First-principles data

PBEsol run on rhombohedral GaScO3 [R3c, no. 161] finished: mass density = 5.087 g/cc, mean nearest-neighbor separation = 1.960 Å, lattice parameter along the a axis = 5.172 Å, lattice parameter c = 13.75 Å, average distance from the Ga site to its 6 nearest neighbors = 2.022 Å
PBE run on TiN [Fm-3m], on the lattice of HfN finished: average DOS within approximately ±0.2 eV of the Fermi level = 0.578 states/eV per atom, average vF = 5.522 10⁵ m/s
WC run on rhombohedral HfSi5N8 [R-3m, no. 166] (remark: doubtful: it includes the strain energy of another functional's geometry) finished: ΔEf = -1.06 eV atom⁻¹
PBE run on tetragonal Ni2PrSb2 [I4/mmm, no. 139], at 1.5 GPa (remark: not the ground state; doubtful: the cells may be in different spin or electronic states, so their differences needn't come from the stated change) finished: average DOS within approximately ±0.2 eV of the Fermi level = 1.564 states/eV per atom, near-EF spin polarization = 71.70 %, highest spin moment of any atom = 2.231 Bohr magnetons
PBEsol run on trigonal GeSi14C [P3m1, no. 156] finished: volume per atom = 18.9 Å3/atom
PBE run on MgLi [Pm-3m], on the lattice of MgAg finished: C44 = 33.14 GPa, Voigt-Reuss-Hill Poisson ratio ν_VRH = 0.255, longitudinal sound speed in the polycrystalline material = 6.697 km s⁻¹, transverse acoustic velocity vT in polycrystalline form = 3.838 km s⁻¹, elastic-constant Debye temperature TD = 479.8 K
PBE run on tetragonal TaAlBa2O6 [P4/mmm, no. 123] (remark: doubtful) finished: hole eff. mass (directional harmonic avg.) = 1.341 m_e
PET-OMAD-S (machine-learned potential) run on cubic double perovskite NbYBa2O6, -2% biaxial strain in the (111) plane finished: volume per atom = 14.6 Å3/atom; vs measured: unstrained NbYBa2O6 (Fm-3m): volume 14.99 Å³/atom (diffraction)
PBE run on Bi5SbS9, 2D slab, +2% biaxial strain in its plane finished: mean nearest-neighbor separation = 2.756 Å, out-of-plane distance between the outermost atoms = 6.475 Å, shortest Sb–X distance (X in the first shell) = 2.582 Å, d_max from Sb to its first coordination shell = 2.582 Å
PBE+D3 run on w-InN, +0.5% biaxial strain in the (0001) plane (remark: without LO-TO splitting) finished: highest-frequency Γ mode without LO–TO splitting = 546 cm-1; vs measured: InN (F-43m): highest zone-centre phonon 457 cm⁻¹ (film, Raman scattering)
PBEsol run on tetragonal MnRbSb [P4/nmm, no. 129] finished: highest spin moment of any atom = 3.769 Bohr magnetons; vs measured: ordered moment 4.22 μB (powder, for Mn, 9.9 K, neutron diffraction)
revPBE run on tetragonal PtRb2Cl4 [P4/mmm, no. 123] finished: volume per atom = 37.4 Å3/atom
r2SCAN run on cubic TiPbO3 [Pm-3m, no. 221], started as Pmmm finished: theoretical smallest direct gap = 1.964 eV
MACE-MPA-0 (machine-learned potential) run on monoclinic In2Cd3SiO8 [Cm, no. 8], -1% biaxial strain in the (100) plane finished: energy relative to the unstrained structure = 1.277 meV per atom, average in-plane stress (tensile positive) = -1.531 GPa
PBE+D3(BJ) run on tetragonal B2Te5 [I4/m, no. 87] finished: electron band mass = 0.36 m_e
SevenNet-0 (machine-learned potential) run on zircon-type VGdO4, -2% biaxial strain in the (001) plane finished: energy relative to the unstrained structure = 7.761 meV per atom, average in-plane stress (tensile positive) = -4.545 GPa
PET-MAD-S 1.6+D3(BJ) (machine-learned potential) run on monoclinic Ga4InYN6 [Cm, no. 8] finished: Hill-averaged shear modulus GH = 75.36 GPa, VRH Young's modulus = 196.9 GPa, Voigt-Reuss-Hill Poisson ratio ν_VRH = 0.306, longitudinal sound speed in the polycrystalline material = 6.633 km s⁻¹, transverse acoustic velocity vT in polycrystalline form = 3.505 km s⁻¹, elastic-constant Debye temperature TD = 498.9 K
AM05 run on trigonal TiSiC2 [P3m1, no. 156], +1.6% biaxial strain in the (0001) plane finished: theoretical smallest direct gap = 0.782 eV
PBE+D3(BJ) run on monoclinic Hf2Se3Te [Pm, no. 6] finished: relative energy E_rel (reference: P21/m ordering) = 1.475 meV per atom
PBE run on cubic WNb [Pm-3m, no. 221] finished: volume per atom = 17.1 Å3/atom
PBEsol+SOC run on SbTe3 [R3m] finished: average DOS within approximately ±0.2 eV of the Fermi level = 0.587 states/eV per atom, average vF = 7.028 10⁵ m/s
PBEsol+D3(BJ) run on SiO2 [P6322], at 2 GPa finished: theoretical band gap = 5.81 eV; vs measured: SiO2 (amorphous) at ambient pressure: band gap 8.9 eV (approximate)
PBE run on rhombohedral AuPd [R-3m, no. 166], +0.5% biaxial strain in the (0001) plane finished: average DOS within approximately ±0.2 eV of the Fermi level = 0.638 states/eV per atom, average vF = 5.147 10⁵ m/s
MACE-MPA-0 (machine-learned potential) run on Ta2Si3C5 [P3m1], -0.75% uniaxial strain along [0001] finished: energy relative to the unstrained structure = 0.598 meV per atom, longitudinal stress in uniaxial tension (+) or compression (−) = -2.144 GPa
LAK run on beta1-AlCu3 finished: volume per atom = 12.6 Å3/atom
PBE+U run on triclinic Mn2CsP6O18 [P-1, no. 2] finished: lattice parameter along the a axis = 5.312 Å, b = 9.092 Å, lattice parameter c = 9.280 Å
HSE06 run on Ga2AlAs3 [P3m1], +0.8% biaxial strain in the (0001) plane finished: theoretical band gap = 1.44 eV
MACE-MPA-0+D3(BJ) (machine-learned potential) run on tetragonal TaYO4 [I-4m2, no. 119], +2.4% biaxial strain in the (001) plane finished: energy relative to the unstrained structure = 12.65 meV per atom, average in-plane stress (tensile positive) = 5.623 GPa
PBEsol run on Mg2GeSiO6 [Cc], +2.4% biaxial strain in the (010) plane finished: lattice parameter along the a axis = 9.743 Å, b = 8.742 Å, lattice parameter c = 5.209 Å, mass density = 3.754 g/cc, mean nearest-neighbor separation = 1.761 Å, shortest Mg–X distance (X in the first shell) = 2.021 Å
PBEsol run on rhombohedral Nb2LiKO6 [R32, no. 155] finished: lattice parameter along the a axis = 5.471 Å, lattice parameter c = 13.74 Å, mass density = 4.585 g/cc, mean nearest-neighbor separation = 2.066 Å
HSE06 run on BiScSb2Se2Te4, 2D slab (remark: doubtful) finished: ionisation energy = 5.75 eV
MACE-MPA-0 (machine-learned potential) run on orthorhombic GaInS2 [I222, no. 23] finished: ΔEf = -0.45 eV atom⁻¹